Simulation summary

hafnium vanadium selenide (HfV2Se4) [Imma]
functional: DFT (PBEsol)
volume per atom: 19.3 Å³ per atom

rubidium chromium fluoride (Rb2CrF5) [P4/mmm], biaxial ε_∥ = +4.5%, (001) plane
functional: HSE06 hybrid DFT
volume per atom: 21.0 Å³ per atom
experiment: unstrained Rb2CrF5 (Pnma): volume = 16.11 Å³/atom (diffraction)

HfZrO4 [Pc]
functional: r2SCAN meta-GGA
volume per atom: 11.7 Å³ per atom

potassium silver antimonide (K2AgSb) [Cmcm]
functional: DFT-LDA
volume per atom: 31.2 Å³ per atom
experiment: K2AgSb (C2221): volume = 33.97 Å³/atom (diffraction)

h-BN [P6_3/mmc]
functional: rVV10
volume per atom: 9.1 Å³ per atom
experiment: volume = 9.04 Å³/atom (diffraction)

MgAg2GeSe4 [I-4], +0.8% uniaxial strain along [100]
functional: B1WC
volume per atom: 25.1 Å³ per atom

Na2Ga2OSe3 [C2]
functional: MACE-MPA-0+D3(BJ) (machine-learned potential)
volume per atom: 21.7 Å³ per atom

ordered Ge1.5Sn1.5C [Cm]
functional: DFT (PBEsol)
volume per atom: 20.1 Å³ per atom

Cd3Mg3S4Se2 [P3m1]
functional: r2SCAN meta-GGA
volume per atom: 25.2 Å³ per atom

ScAg2In4 [P4/mmm]
functional: optB88-vdW
volume per atom: 22.6 Å³ per atom

AgGa2SbSe2 [I-4m2]
functional: r2SCAN meta-GGA
volume per atom: 26.4 Å³ per atom

VRh2Pt intermetallic [Ama2]
functional: r2SCAN+D3(BJ)-ATM+SOC
volume per atom: 13.7 Å³ per atom

Al2Se2Te [I4_1md], at 2 gigapascals
functional: OFR2
volume per atom: 26.3 Å³ per atom

cobalt nitride (Co2N) [Pnnm]
functional: PET-OMat-S (machine-learned potential)
volume per atom: 9.1 Å³ per atom
experiment: volume = 9.52 Å³/atom (diffraction)

cobalt fluoride (CoF3) [R-3c]
functional: r2SCAN meta-GGA
volume per atom: 11.7 Å³ per atom
experiment: volume = 12.09 Å³/atom (diffraction)

ordered LaIn0.5Ga1.5Al2 [Amm2]
functional: rMS-RPBEl
volume per atom: 21.5 Å³ per atom

Cs2MgI2Cl2 [I4/mmm], -0.75% uniaxial strain along [100]
functional: SCAN+rVV10
volume per atom: 36.0 Å³ per atom

lutetium indium telluride (LuInTe2) [R3m]
functional: r2SCAN+rVV10+SOC
volume per atom: 32.4 Å³ per atom

TaAuAl intermetallic [P6_3/mmc]
functional: r2SCAN meta-GGA
volume per atom: 16.5 Å³ per atom

lanthanum lutetium aluminum sulfide (La2LuAlS6) [R3]
functional: optB88-vdW
volume per atom: 22.9 Å³ per atom

lead magnesium zinc selenide (PbMg3Zn2Se6) [Cm]
functional: HSE06 hybrid DFT
volume per atom: 25.0 Å³ per atom

calcium oxide (CaO2) [Immm]
functional: r2SCAN-L
volume per atom: 12.7 Å³ per atom

TaAgAl intermetallic [Imma]
functional: optPBE-vdW
volume per atom: 16.7 Å³ per atom

ordered In0.25Ga0.75P0.75Sb0.25 [P3m1], biaxial ε_∥ = -0.8%, (11-20) plane
functional: optPBE-vdW
volume per atom: 24.5 Å³ per atom